Simulation summary

AuAsO4 (space group I-4) / r2SCAN / incompressibility 58 GPa
MoMg3N3 (space group Cmcm, orthorhombic), (001)-oriented surface, film thickness 8.9 Å / r2SCAN / average DOS within approximately ±0.2 eV of the Fermi level 0.248 states/eV per atom
Ag3SbSe3 (space group R-3, rhombohedral), bismuth dopant on an antimony site, sublattice concentration 1/4 / HSE06 / a-axis length 7.528 Å / c 21.15 Å / average bond length at the dopant site (6 nearest neighbors) 2.951 Å / lattice volume change on a per-atom basis 0.633 %
RbVN2 (space group Fd-3m), neutral V vacancy, 32-atom cell / PBEsol+SOC (remark: doubtful) / net spin magnetisation per cell 0.332 μB / largest local spin magnetic moment μ_spin 0.036 μB
K2MgC2O6 (space group R-3m), neutral C vacancy, 33-atom cell / r2SCAN / net spin magnetisation per cell 2 μB / largest local spin magnetic moment μ_spin 0.868 μB
Al2Au4Sr3 (space group C2/m, monoclinic), platinum dopant on a gold site (3-fold site), sublattice concentration 1/12 / r2SCAN / average DOS within approximately ±0.4 eV of the Fermi level 0.515 states/eV per atom
Bi2Sr2O2S3 (space group C2/m, monoclinic) / HISS / computed bandgap energy 2.35 eV
NiAs-type scandium monotelluride, cadmium dopant on a scandium site, sublattice concentration 1/24 / r2SCAN+rVV10 / average DOS within approximately ±0.4 eV of the Fermi level 0.701 states/eV per atom
Al3GaAsPSb2 (space group Cm, monoclinic) / r2SCAN / incompressibility 66 GPa
HfSeTe (space group Cm), neutral Hf-on-Te antisite (site 3 of 3), 27-atom cell / HISS / average DOS within approximately ±0.4 eV of the Fermi level 0.337 states/eV per atom
SnO (space group Pca21), sheet, 2 layers / rev-vdW-DF2 / computed bandgap energy 2.13 eV [measured: SnO (P4/nmm): optical gap = 4.2 eV (nanostructure, 1 layer, electron energy-loss onset)]
WC-type hafnium monosulfide (space group P-6m2, hexagonal), (11-20)-oriented surface, film thickness 8.4 Å / LDA / average DOS within approximately ±0.2 eV of the Fermi level 0.685 states/eV per atom